TiSiC2 (P3m1) | DFT-PBE | computed Eg (direct) 0.689 eV
ferroelectric LiNbO3, -1% uniaxial strain along [11-20] | HSE06@PBE | computed Eg (direct) 5.445 eV; vs experimental value: unstrained LiNbO3 (R3c): smallest direct gap 4.3 eV (single crystal, 298 K, direct transition)
Cd2Zn3S3Se2 (R3m) | WC | computed Eg (direct) 0.824 eV
3R-WS2 (R3m), at 1.5 GPa | HSE06@PBE | computed Eg (direct) 2.497 eV; vs experimental value: WS2 (3R, R3m) at ambient pressure: smallest direct gap 2.06 eV (77 K, A exciton transition energy, exciton binding not added)
SrAl2TiO6 (Imm2), -3% biaxial strain in the (010) plane | DFT-HSE06 | computed Eg (direct) 3.795 eV
cubic KTaO3, +2.4% biaxial strain in the (111) plane | GW (G₀W₀@LDA) | computed Eg (direct) 3.995 eV; vs experimental value: unstrained KTaO3 (Pm-3m): smallest direct gap 4.35 eV (single crystal, spectroscopic ellipsometry)
InB3O6 (C2), on the lattice of BiB3O6 | DFT-PBEsol | computed Eg (direct) 2.064 eV
InGaSeTe (R3m), +1.2% biaxial strain in the (0001) plane | HSE06@PBE | computed Eg (direct) 0.442 eV
CuTaS3 (Pnma), +2.4% biaxial strain in the (001) plane | PBE0 | computed Eg (direct) 2.032 eV; vs experimental value: CuTaS3 (Pnma): optical gap 1.0 eV (roughly, at an unstated temperature, by diffuse reflectance, on a powder)
cubic BaZrO3 (Pm-3m), +2.4% biaxial strain in the (110) plane | GW (G₀W₀@PBE) | computed Eg (direct) 4.444 eV; vs experimental value: unstrained BaZrO3 (cubic perovskite, Pm-3m): smallest direct gap 4.89 eV (UV-visible transmittance)
wurtzite InAs (P63mc) | DFT-HSE06 | computed Eg (direct) 0.503 eV; vs experimental value: InAs (wurtzite, P63mc): band gap 0.48 eV (nanostructure, 10 K, polarized photocurrent spectroscopy)
rutile GeO2, at 8 GPa | GW (G₀W₀@PBE) | computed Eg (direct) 4.570 eV; vs experimental value: GeO2 (rutile, P42/mnm) at ambient pressure: band gap 4.6 eV